Calculations on In15PdSb16 [I-43m] with r²SCAN+rVV10 (remark: doubtful) yield a maximum site-projected spin moment of 0.043 μB.
With GGA-PBEsol, we obtain for a monoclinic Ti₂Cr₂C₃(001) slab [No. 12] (9.6 Å thick) (remark: doubtful) a maximum site-projected spin moment of 1.028 μB.
Calculations on a hexagonal MnAl₅(101̄0) slab [No. 189] (4.0 Å thick) with GGA-PBEsol yield a maximum site-projected spin moment of 2.258 μB.
Calculations on L12 FePd₃ with r²SCAN yield a maximum site-projected spin moment of 3.480 μB. In the lab, it shows an ordered moment of 3.1 μB (ordered, for Fe).
Calculations on a trigonal SrNi₂F₆(112̄0) slab [No. 162] (10.4 Å thick) with HSE yield a maximum site-projected spin moment of 1.797 μB.
Calculations on hexagonal Gd2O2S [P-3m1] with GAM yield a maximum site-projected spin moment of 6.746 μB. In experiments on Gd2O2S (P-3m1), the ordered moment is 6.78 μB (powder, for Gd, 1.8 K, magnetisation plateau above 12 T).
With AM05, we obtain for monoclinic Sr₂CoReO₆ [No. 14] (remark: not the ground state) a maximum site-projected spin moment of 2.245 μB.
Calculations on a tetragonal NiTaO₄(110) slab [No. 109] (7.0 Å thick) with SOGGA yield a maximum site-projected spin moment of 0.776 μB.
Calculations on orthorhombic V₃O₇ (trivanadium heptoxide) [No. 59] with rVV10 (remark: doubtful: the moment doesn't fit the electron count, so bands are partly filled on this k-mesh) yield a maximum site-projected spin moment of 0.331 μB.
Calculations on tetragonal BaCe₂ZnS₅ [No. 140] with PBEsol+SOC (remark: doubtful: the moment doesn't fit the electron count, so bands are partly filled on this k-mesh) yield a maximum site-projected spin moment of 0.880 μB and a maximum absolute m_orb over all atomic sites of 0.751 μB.
With sX-LDA, we obtain for YCo2SiP [I4mm] a maximum site-projected spin moment of 2.003 μB.
Calculations on tetragonal MnGa₂O₄ (manganese gallate) [No. 82] with mBEEF yield a maximum site-projected spin moment of 4.526 μB. In the lab, MnGa2O4 (cubic, Fd-3m) shows an ordered moment of 3.6 μB (for Mn, 4.2 K).